Calculated properties

Calculations on Hf2Zr2O (space group P-3m1, trigonal) with r²SCAN (remark: without LO-TO splitting) yield an ω_max(Γ) of 425 cm-1.
Calculations on ordered Sc0.5In0.5N (space group R3m, rhombohedral) (biaxial ε_∥ = -1.5%, (0001) plane) with PET-MAD-S 1.6+D3(BJ) (machine-learned potential) (remark: without LO-TO splitting) yield an ω_max(Γ) of 598 cm-1.
With rVV10, we obtain for TiZrPtS6 (space group P3m1, trigonal) (remark: without LO-TO splitting) an ω_max(Γ) of 347 cm-1.
With PET-OMAD-S (machine-learned potential), we obtain for ordered LiAgSe0.5Te0.5 (space group P-6m2, hexagonal) (remark: without LO-TO splitting) an ω_max(Γ) of 299 cm-1.
Calculations on Hg5SSeTe3 (space group R3m) (+1% uniaxial strain along [0001]) with r²SCAN (remark: without LO-TO splitting) yield an ω_max(Γ) of 238 cm-1.
Calculations on Hg3SSeTe (space group Imm2, orthorhombic) with Stillinger-Weber (force field) (remark: without LO-TO splitting) yield an ω_max(Γ) of 333 cm-1.
With PBEsol, we obtain for GaB3As3Sb (space group Cm, monoclinic) (remark: without LO-TO splitting) an ω_max(Γ) of 630 cm-1.
Calculations on CaMg2Sb2O8 (space group P-3, trigonal) with MACE-MPA-0 (machine-learned potential) (remark: without LO-TO splitting) yield an ω_max(Γ) of 897 cm-1.
Calculations on HfTa2W3 (space group P-3m1, trigonal) with PBEsol (remark: without LO-TO splitting) yield an ω_max(Γ) of 189 cm-1.
With HSE06, we obtain for HfMo2N (space group Cmmm, orthorhombic) (remark: without LO-TO splitting) an ω_max(Γ) of 579 cm-1.
With r²SCAN, we obtain for CaZn4Se4Te (space group Imm2) (+1.5% shear strain between [100] and [010]) (remark: without LO-TO splitting) an ω_max(Γ) of 278 cm-1.
Calculations on Sc2HfRu2 (space group P-3m1, trigonal) with r²SCAN (remark: without LO-TO splitting) yield an ω_max(Γ) of 225 cm-1.
With PBEsol, we obtain for TaSiAs (space group P4/nmm, tetragonal) (remark: without LO-TO splitting) an ω_max(Γ) of 429 cm-1. In experiments on TaSiAs (P4/nmm), the highest zone-centre phonon is 420 cm⁻¹ (nanostructure, Raman).
Calculations on ordered Cd0.25Hg0.5Zn0.25Te (space group P-4m2, tetragonal) ((110) plane strained biaxially by +2%, remaining dimensions unchanged) with PET-OMat-S (machine-learned potential) (remark: without LO-TO splitting) yield an ω_max(Γ) of 156 cm-1.
Calculations on LiF2 (space group P-1, triclinic) with PBEsol (remark: without LO-TO splitting) yield an ω_max(Γ) of 743 cm-1.
With PBEsol, we obtain for ordered Mg0.2Zn0.8Se0.6Te0.4 (space group R3m, rhombohedral) (biaxial ε_∥ = -1%, (0001) plane) (remark: without LO-TO splitting) an ω_max(Γ) of 316 cm-1.
Calculations on CuSc4AlTe8 (space group P-42m, tetragonal) with r²SCAN (remark: without LO-TO splitting) yield an ω_max(Γ) of 305 cm-1.
Calculations on SrGaH5 (space group P21) with PBEsol (remark: without LO-TO splitting) yield an ω_max(Γ) of 1925 cm-1.
With r²SCAN, we obtain for ordered CdSe0.2Te0.8 (space group R3m, rhombohedral) (remark: without LO-TO splitting) an ω_max(Γ) of 183 cm-1.
With r²SCAN, we obtain for La3CoSb (space group Pm-3m, cubic) (remark: doubtful; without LO-TO splitting) an ω_max(Γ) of 129 cm-1.
Calculations on MgLu2O4 (space group Imma, orthorhombic) with HSE06 (remark: without LO-TO splitting) yield an ω_max(Γ) of 684 cm-1.
Calculations on Ti3TaO (space group Pm-3m) with LDA+U (remark: without LO-TO splitting) yield an ω_max(Γ) of 577 cm-1.
With PBEsol, we obtain for Rh3CuAl4 (space group P4/mmm, tetragonal) (remark: without LO-TO splitting) an ω_max(Γ) of 400 cm-1.
Calculations on CsRbKSb (space group F-43m, cubic) with PBEsol (remark: without LO-TO splitting) yield an ω_max(Γ) of 100 cm-1.
With PBEsol, we obtain for ordered K0.5Na0.5TlBr2 (space group P2/m, monoclinic) (remark: without LO-TO splitting) an ω_max(Γ) of 140 cm-1.
Calculations on HfZr2VN4 (space group P3m1) with PBEsol (remark: without LO-TO splitting) yield an ω_max(Γ) of 652 cm-1.
With r²SCAN, we obtain for SrZnCdF6 (space group P312, trigonal) (biaxial ε_∥ = -1%, (0001) plane) (remark: without LO-TO splitting) an ω_max(Γ) of 435 cm-1.
Calculations on CaV2O6 (calcium metavanadate) (space group C2/m, monoclinic) (ε_[001] = -0.5%, uniaxial) with PBEsol (remark: without LO-TO splitting) yield an ω_max(Γ) of 994 cm-1. When unstrained CaV2O6 (C2/m) is measured, the highest zone-centre phonon is 958 cm⁻¹ (powder, Raman spectroscopy).
With PET-OMat-S (machine-learned potential), we obtain for Mn2B (dimanganese boride) (space group I4/mcm, tetragonal) (8 GPa) (remark: without LO-TO splitting) an ω_max(Γ) of 639 cm-1.
With r²SCAN, we obtain for MgCd2WO6 (space group R3, rhombohedral) (2.5 GPa) (remark: without LO-TO splitting) an ω_max(Γ) of 832 cm-1.
Calculations on ZnBiI (space group Cmcm, orthorhombic) (ε_[001] = +0.8%, uniaxial) with LDA (remark: without LO-TO splitting) yield an ω_max(Γ) of 198 cm-1.
With PBEsol, we obtain for Al4NAs3 (space group Amm2, orthorhombic) (remark: without LO-TO splitting) an ω_max(Γ) of 548 cm-1.